First-principles data

Formula & Symmetry & System & experiment & Functional & Remark & Result \\
\hline
GeSi11 & P3m1 & - & - & SevenNet-l3i5 (machine-learned potential) & - & lowest optical phonon at the zone centre (negative if imaginary) 58.27 cm⁻¹ \\
In$_{3}$AsSb$_{2}$ & I$\bar{4}$m2, #119 & biaxial ε$_{∥}$ = +0.75%, (001) plane & - & PET-MAD-S 1.6 (machine-learned potential) & - & volume 32.9 Å³/atom \\
BiSbSeTe2 & R3m & - & - & LDA & - & lowest optical phonon at the zone centre (negative if imaginary) 46.43 cm⁻¹ \\
InGa4P3As2 & R3m & -2% biaxial strain in the (10-10) plane & - & PBEsol & - & volume 21.5 Å³/atom \\
BaSrZr2O6 & Pmm2 & - & - & MACE-MPA-0 (machine-learned potential) & - & bulk modulus 143 GPa \\
monoclinic WO$_{3}$ & P2$_{1}$/c, #14 & biaxial ε$_{∥}$ = +1%, (001) plane & unstrained WO3 (P21/c): volume 13.22 Å³/atom (diffraction) & CHGNet 0.3.0 (machine-learned potential) & - & volume 14.7 Å³/atom \\
Hf$_{3}$TaS$_{3}$Se$_{5}$ & - & two-dimensional (2D) nanosheet, +0.5% in-plane biaxial strain & - & LDA & - & density of states within about 0.2 eV of the Fermi level 0.291 states/eV per atom; energy relative to the unstrained cell 0.392 meV/atom; mean in-plane stress, positive in tension 0.481 N/m \\
Ba$_{2}$HgB$_{2}$O$_{6}$ & R$\bar{3}$m, #166 & 4 GPa & - & HSE06@PBE & - & calculated smallest direct gap 3.429 eV \\
GeSiO$_{4}$ & P321, #150 & (0001) in-plane biaxial strain of +2%, no out-of-plane cell relaxation & - & rigid-ion Morse (force field) & - & energy relative to the unstrained cell 6.907 meV/atom; mean in-plane stress, positive in tension 2.854 GPa \\
2H-WSSe & P6$_{3}$mc, #186 & biaxial ε$_{∥}$ = -2%, (0001) plane & - & PBE+D3(BJ) & - & static dielectric constant 12.6 \\
FeNi2O4 & Fd-3m & - & - & PBE & doubtful: a missing or small moment may come from starting with too little spin, or none & lattice constant a 8.111 Å; density 5.906 g/cm³; mean distance to the nearest neighbour 1.863 Å \\
CuZr & Cm, #8 & - & - & PBEsol & - & volume 16.9 Å³/atom \\
InAlAsSb & Pmm2, #25 & - & - & PBEsol & - & bulk modulus 54 GPa \\
GaAlO3 & Cm & -4.5% biaxial strain in the (001) plane, other dimensions held & GaAlO3 (alloy, R-3c): band gap 6.45 eV (film, XPS energy-loss onset) & PBEsol & - & calculated smallest direct gap 3.995 eV \\
1T-SnSe2 & P-3m1 & +1% uniaxial strain along [1-100] & - & PBE+D3(BJ) & - & lowest optical phonon at the zone centre (negative if imaginary) 123.6 cm⁻¹ \\
ZrTa$_{2}$Nb$_{3}$N$_{6}$ & Cm, #8 & - & - & vdW-DF-cx & - & density of states within about 0.4 eV of the Fermi level 0.274 states/eV per atom \\